Hg₂Cl₃I (Pmm2, orthorhombic) / HSE06+D3(BJ) (remark: doubtful: it relaxed to a cell whose proportions differ from the given one's by over 8%) / calculated bandgap energy 1.99 eV
InZn₃Eu (I4mm, tetragonal) / DFT (r2SCAN) / elastic stiffness constant C13 49.82 GPa / elastic stiffness constant C33 76.45 GPa / elastic stiffness constant C44 17.16 GPa / highest spin moment of any atom 6.885 μ_B / Poisson's ratio νH in the Hill approximation 0.346 / polycrystalline longitudinal elastic wave velocity vl 3.394 km s⁻¹
BaAu2GaGe (I-4m2), -0.75% biaxial strain in the (110) plane / DFT (r2SCAN) / volume 23.1 A^3/atom
Rb2AgRhH6 (P-3m1), -4.5% biaxial strain in the (0001) plane / DFT (LDA) / volume 13.8 A^3/atom
AgKSbCl₆ (C2, monoclinic) / PET-MAD-S 1.6 (machine-learned potential) (remark: without LO-TO splitting) / highest-frequency Γ mode without LO–TO splitting 251 1/cm
rhombohedral LaGaO3 (R-3c), +1.2% uniaxial strain along [1-100] / DFT-PBEsol / static dielectric constant ε0 34.3; vs expt.: unstrained LaGaO3 (Pnma): static permittivity 25 (single crystal)
Nb₂Ta₃VC₃ (P3m1, trigonal) / PET-OMat-S (machine-learned potential) / B0 224 GPa
SnAgBaNaTe₃S (P1, triclinic) / DFT (r2SCAN) (remark: doubtful: the cell and its end members may not have kept one structure) / ΔH_mix relative to NaBaAgSnS₄ (I4̄) and NaBaAgSnTe₄ (I4̄) 14.57 meV per atom
ZnPd₂CaSr (Imm2, orthorhombic) / DFT (r2SCAN) / enthalpy of formation -0.65 eV/atom
Al₂BAs₃ (P3m1, trigonal), at 1.5 GPa / DFT-PBEsol / calculated bandgap energy 0.43 eV
AlNi₂Pd (P4/mmm, tetragonal) / MACE-MPA-0 (machine-learned potential) / volume 12.6 A^3/atom
AuCsSe (Cmcm, orthorhombic) / hybrid DFT (HSE06) / volume 38.4 A^3/atom; vs expt.: volume 35.34 Å³/atom (diffraction)
Zn₆S₂TeSe₃ (P1, triclinic), +1.5% axial strain in the [001] direction / DD-RSH-CAM / calculated bandgap energy 2.90 eV
AlIn₄As₂P₃ (Imm2, orthorhombic) / DFT (LDA) / electron effective mass m* 0.04 m₀
CuAgLa₂ (P4/mmm, tetragonal) / DFT (LDA) / density of states N(E) averaged over approximately EF ± 0.2 eV 1.043 states/eV per atom / average band velocity magnitude at EF 3.787 10⁵ m/s
Co₄Ir (R3̄m, rhombohedral) / DFT-PBEsol / density of states N(E) averaged over approximately EF ± 0.2 eV 1.309 states/eV per atom / spin polarisation near the Fermi level -34.06 % / modulus of rigidity (Hill average) 129.6 GPa / polycrystalline Young's modulus (Hill) 330.9 GPa / elastic stiffness constant C11 472.0 GPa / elastic stiffness constant C12 167.4 GPa
In₂Ag₂SeS₃ (C2, monoclinic), +1.5% (001) biaxial strain / GW (G0W0@PBE) / calculated direct gap Eg,dir 0.977 eV
K₂BrI (R3̄m, rhombohedral) / DFT (r2SCAN) (remark: without LO-TO splitting) / highest-frequency Γ mode without LO–TO splitting 136 1/cm
SiAs (I4mm, tetragonal) / r²SCAN+rVV10 / density of states N(E) averaged over approximately EF ± 0.2 eV 0.192 states/eV per atom / average band velocity magnitude at EF 15.84 10⁵ m/s / Drude plasma energy ħω_p averaged over directions 8.158 eV / bare in-plane plasma frequency ωp,ab 9.730 eV / Drude plasma energy ħω_p along the c axis 3.206 eV / directionally averaged resistivity–mean free path product 11.49 10⁻¹⁶ Ω m²
YNaS₂ (R3̄m, rhombohedral) / DFT (r2SCAN) / average lattice thermal conductivity at 300 K 4.994 W/(m K) / κ_lat ⊥ c at 300 K 6.272 W/(m K) / c-axis component of the lattice thermal conductivity tensor at 300 K 2.437 W/(m K) / mean phonon thermal conductivity κph at 300 K, excluding phonon-isotope scattering 5.013 W/(m K)
CsCl-type AlPt / DFT (LDA) / density of states N(E) averaged over approximately EF ± 0.2 eV 0.334 states/eV per atom / average band velocity magnitude at EF 9.409 10⁵ m/s
MoPt2-type Pt₂W, +3% (001) biaxial strain / HSE12 (remark: without LO-TO splitting) / highest-frequency Γ mode without LO–TO splitting 196 1/cm
IrKS₂ (R3̄m, rhombohedral) / DFT (r2SCAN) / density of states N(E) averaged over approximately EF ± 0.2 eV 0.182 states/eV per atom / average band velocity magnitude at EF 2.073 10⁵ m/s
WSrO₄ (P2/c, monoclinic) / DFT-PBEsol / calculated bandgap energy 3.31 eV